Crystal, Space group, experiment, Functional, Remark, Static k value
tetragonal KNa₃Te₂, P-4m2, -, DFT-PBE, -, 9
rhombohedral InAlO₃, R3c, -, DFT (LDA), -, 13
chalcopyrite CuAlS₂, -, static permittivity 7, DFT-PBE, -, 9
triclinic HfPbSi₄N₈, P1, -, DFT-PBE, doubtful, 18
rutile ZnF₂, -, -, DFT-r2SCAN, -, 8
cubic BaF2, Fm-3m, static permittivity 7.33 (fluorite), DFT-PBEsol, -, 8
zinc-blende AlAs, F-43m, "static permittivity 10.1 (zincblende, 298 K)", DFT-PBE, -, 12
Sc3InGa2N6, Cm, -, DFT-PBEsol, doubtful, 51
monoclinic Cd₂SSe, Cm, -, DFT-PBE, doubtful, 11
cubic NaLi₃I₄, Pm-3m, -, DFT-PBEsol, -, 18
orthorhombic Mg₂Zn₂SeTe₃, Pmm2, -, DFT-PBE, doubtful, 10
hexagonal Mg₂Zr₃O₈, P6₃mc, -, DFT-PBE, -, 18
trigonal Cu₂InAlO₄, P-3m1, -, DFT-PBEsol, -, 9
hexagonal TiSnO₄, P6₃mc, -, DFT-PBEsol, -, 5
alpha-LiAlO₂, -, -, DFT-PBEsol, -, 11
cubic NaLi₃TiSe₄, P-43m, -, DFT-PBE, -, 7
In2ScAlO6, R3, -, DFT-PBEsol, -, 14
tetragonal AcOBr, P4/nmm, -, DFT-PBEsol, -, 14
rhombohedral ScAlN₂, R-3m, -, DFT-PBE, -, 34
Y2ScGaN4, Cm, -, DFT-PBEsol, doubtful, 60
rhombohedral ZnZrO₃, R3c, -, DFT-PBEsol, -, 32
cubic Cs₂PdCl₆, Fm-3m, -, DFT-PBEsol, -, 6
M-YTaO4, C2/c, -, DFT-PBEsol, -, 19
monoclinic Li₂ZrO₃, C2/c, "static permittivity 14.1 (powder, microwave dielectric measurement)", DFT-PBEsol, -, 28